{"compound": "La6LuO2Sc", "space_group": "Fm-3m", "system": "(001) biaxial strain, ε = +1%", "method": "MACE-MPA-0 (machine-learned potential)", "V/N [Å^3/atom]": 27.5}
{"compound": "wurtzite CdS", "space_group": "P6_3mc", "system": "uniaxial strain ε = +0.5% along [1-100]", "method": "rSCAN", "V/N [Å^3/atom]": 25.5, "measured": "unstrained CdS (P63mc): volume = 25.12 Å³/atom (diffraction)"}
{"compound": "tetragonal O4SrW", "system": "uniaxial strain ε = -1.5% along [110]", "method": "r2SCAN meta-GGA", "V/N [Å^3/atom]": 14.6}
{"compound": "InPd2Zn", "space_group": "Fm-3m", "method": "PET-OMat-S (machine-learned potential)", "V/N [Å^3/atom]": 16.3}